DFT results

1. CoRu4 (space group Immm, orthorhombic): vdW-DF-cx electronic density of states near the Fermi level (within about 0.2 eV) 1.138 states/eV per atom
2. YbRh3B2 (space group P6/mmm): SG4 electronic density of states near the Fermi level (within about 0.2 eV) 0.177 states/eV per atom
3. LaCuSi (space group P4/nmm): r2SCAN meta-GGA electronic density of states near the Fermi level (within about 0.2 eV) 0.485 states/eV per atom
4. LiNiC2O6 (space group R-3): rMS-RPBEl electronic density of states near the Fermi level (within about 0.2 eV) 0.351 states/eV per atom, spin polarisation near the Fermi level 100 %, largest local spin magnetic moment μ_spin 1.129 μ_B
5. AuLa3N3 (space group P4/mmm, tetragonal), +2.25% [100] uniaxial strain: HSE06 hybrid DFT electronic density of states near the Fermi level (within about 0.2 eV) 0.223 states/eV per atom, energy difference ΔE with respect to the unstrained lattice 4.566 meV per atom, uniaxial stress (tension positive) 3.606 GPa
6. Hf4Mn (space group I4/m), on the lattice of Ta4Mn: HSE06 hybrid DFT electronic density of states near the Fermi level (within about 0.2 eV) 0.630 states/eV per atom
7. Np2KTe6 (space group Immm, orthorhombic): DFT (PBEsol) electronic density of states near the Fermi level (within about 0.2 eV) 1.742 states/eV per atom, spin polarisation near the Fermi level 91.72 %
8. NiFeLa2O6 (space group R-3, rhombohedral): r2SCAN meta-GGA (remark: doubtful) electronic density of states near the Fermi level (within about 0.2 eV) 0.472 states/eV per atom, spin polarisation near the Fermi level -99.89 %, largest local spin magnetic moment μ_spin 2.102 μ_B
9. PbSiC2 (space group Pmm2, orthorhombic), under 2 GPa pressure: rev-vdW-DF2 electronic density of states near the Fermi level (within about 0.2 eV) 0.340 states/eV per atom
10. PtMn3 (space group Pm-3n, cubic): WC (remark: not the ground state) electronic density of states near the Fermi level (within about 0.2 eV) 1.417 states/eV per atom, spin polarisation near the Fermi level 6.55 %, largest local spin magnetic moment μ_spin 0.507 μ_B [measured: PtMn3 (phase not stated): ordered moment 3 μB (for Mn, triangular structure, neutron diffraction)]
11. Pt3Fe4Mn (space group Pmm2, orthorhombic): DFT (PBEsol) (remark: not the ground state; doubtful) electronic density of states near the Fermi level (within about 0.2 eV) 1.038 states/eV per atom, spin polarisation near the Fermi level -27.45 %, largest local spin magnetic moment μ_spin 2.819 μ_B
12. Y2Ni2CGe2 (space group C2/m), at 16 GPa: DFT (PBEsol) electronic density of states near the Fermi level (within about 0.2 eV) 0.712 states/eV per atom
13. HfTiSe2Te2 (space group C2/m): HSE06 hybrid DFT (remark: doubtful: the average over energy may be far from the value at the Fermi level itself, and can even change the other way) electronic density of states near the Fermi level (within about 0.2 eV) 0.123 states/eV per atom
14. Mn3Ge (space group Pm-3m, cubic), applied [001]–[110] shear of +4.5%: mBEEF electronic density of states near the Fermi level (within about 0.2 eV) 0.815 states/eV per atom, average Fermi velocity 1.600 10⁵ m/s, spin polarisation near the Fermi level -75.33 %, largest local spin magnetic moment μ_spin 2.410 μ_B [measured: unstrained Mn3Ge (hexagonal, P63/mmc): ordered moment 2 μB (for Mn, neutron diffraction)]
15. PbSiC3 (space group R3m): r2SCAN+rVV10 electronic density of states near the Fermi level (within about 0.2 eV) 0.253 states/eV per atom
16. Co3CuN (space group Pm-3m): DFT (PBEsol) electronic density of states near the Fermi level (within about 0.2 eV) 1.332 states/eV per atom, spin polarisation near the Fermi level -63.66 %, Voigt–Reuss–Hill shear modulus 103.9 GPa, Young's modulus (Voigt–Reuss–Hill average) 271.4 GPa, c11 440.1 GPa, c12 129.4 GPa
17. IrRhMo4WTa (space group Pmm2, orthorhombic): SOGGA electronic density of states near the Fermi level (within about 0.2 eV) 1.141 states/eV per atom
18. W8Nb (space group I4/mmm, tetragonal), -3% isotropic strain within the (001) plane: r2SCAN meta-GGA electronic density of states near the Fermi level (within about 0.2 eV) 0.363 states/eV per atom, energy difference ΔE with respect to the unstrained lattice 54.47 meV per atom, ⟨σ∥⟩ (tension positive) -18.52 GPa
19. Cu3Au4Mn2 (space group C2/m, monoclinic): r2SCAN meta-GGA electronic density of states near the Fermi level (within about 0.2 eV) 0.281 states/eV per atom, spin polarisation near the Fermi level -4.31 %, largest local spin magnetic moment μ_spin 4.236 μ_B
20. Mg2CdGeS4 (space group Cm), +3% biaxial strain in the (001) plane, other dimensions held: DFT-LDA electronic density of states near the Fermi level (within about 0.2 eV) 0.025 states/eV per atom
21. PbHf2C MAX phase: AM05 electronic density of states near the Fermi level (within about 0.2 eV) 0.381 states/eV per atom
22. Co2Ir3 (space group I4/mmm, tetragonal): DFT-LDA electronic density of states near the Fermi level (within about 0.2 eV) 1.359 states/eV per atom, spin polarisation near the Fermi level 0.81 %, largest local spin magnetic moment μ_spin 0.906 μ_B
23. SnAgSb (space group P3m1, trigonal), +0.5% isotropic strain within the (0001) plane: HSE06 hybrid DFT electronic density of states near the Fermi level (within about 0.2 eV) 0.369 states/eV per atom, average Fermi velocity 9.114 10⁵ m/s
24. LiO2 (space group Pnnm, orthorhombic): DFT (PBEsol) electronic density of states near the Fermi level (within about 0.2 eV) 0.571 states/eV per atom
25. Pd2BaSb2 (space group I4/mmm, tetragonal): HSE06 hybrid DFT electronic density of states near the Fermi level (within about 0.2 eV) 0.359 states/eV per atom
26. L12 Fe3Ge: r2SCAN meta-GGA electronic density of states near the Fermi level (within about 0.2 eV) 0.394 states/eV per atom, average Fermi velocity 5.326 10⁵ m/s, spin polarisation near the Fermi level 8.34 %, largest local spin magnetic moment μ_spin 2.721 μ_B [measured: ordered moment 2.2 μB (for Fe, by magnetisation measurements)]
27. PtReSe2Te2, 2D form: DFT (PBEsol) electronic density of states near the Fermi level (within about 0.2 eV) 0.535 states/eV per atom
28. VBaO3 (space group Pm-3m, cubic): mBEEF electronic density of states near the Fermi level (within about 0.2 eV) 0.315 states/eV per atom, spin polarisation near the Fermi level 99.99 %, largest local spin magnetic moment μ_spin 1.128 μ_B
29. Ti4InSiC2 (space group P-6m2): r2SCAN meta-GGA electronic density of states near the Fermi level (within about 0.2 eV) 0.391 states/eV per atom, Voigt–Reuss–Hill shear modulus 115.1 GPa, Young's modulus (Voigt–Reuss–Hill average) 276.0 GPa, c11 308.3 GPa, c12 76.52 GPa, c13 76.98 GPa
30. Sc4AsTe3 (space group Cmmm): r2SCAN+rVV10 electronic density of states near the Fermi level (within about 0.2 eV) 0.555 states/eV per atom
31. La2GaTe (space group P4/mmm): DFT (PBEsol) electronic density of states near the Fermi level (within about 0.2 eV) 0.762 states/eV per atom, average Fermi velocity 3.526 10⁵ m/s, Voigt–Reuss–Hill shear modulus 18.16 GPa, Young's modulus (Voigt–Reuss–Hill average) 49.23 GPa, total energy with respect to the Cmcm structure 75.53 meV per atom, isotropic Poisson ratio (VRH) 0.356
32. Al2Pt2LaMg (space group P-3m1, trigonal): AM05 electronic density of states near the Fermi level (within about 0.2 eV) 0.583 states/eV per atom